formula	symmetry	case	theory	remark	result	observed
In₂CaSbP	P6₃mc	keeping the CaIn₂AsP lattice	PBE	-	mean distance to the nearest neighbour 2.735 Å; mean distance from the Sb site to its 6 nearest neighbours 2.939 Å	-
defect chalcopyrite CdAl2S4	I-4	-	rev-vdW-DF2	-	computed smallest direct gap 2.807 eV	band gap 4.2 eV (tetragonal, approximate)
ordered Ba₀.₅Ca₀.₅	Pm3̄m	-	r2SCAN	without LO-TO splitting	highest zone-center phonon 127 cm-1	-
Zr2SSe3	C2	on the lattice of Sn2SSe3	PBE	-	electron effective mass 1.10 m_e	-
Cd2SSe	P3m1	-	PBE	doubtful	static dielectric constant 11.0	-
In₅N₂As₃	C2	-0.5% biaxial strain parallel to (001)	PBEsol	-	energy relative to the unstrained cell 0.408 meV/atom; mean in-plane stress, positive in tension -0.582 GPa	-
Ga3AlN3Sb	P3m1	-	PBEsol	-	density of states within about 0.2 eV of the Fermi level 0.155 states/eV per atom	-
PtFe	Pm3̄m	keeping the FeCo lattice	r2SCAN	-	magnetic moment 1.68 μB/atom	unstrained PtFe (P4/mmm): saturation moment per atom 1.7 μB (magnetization)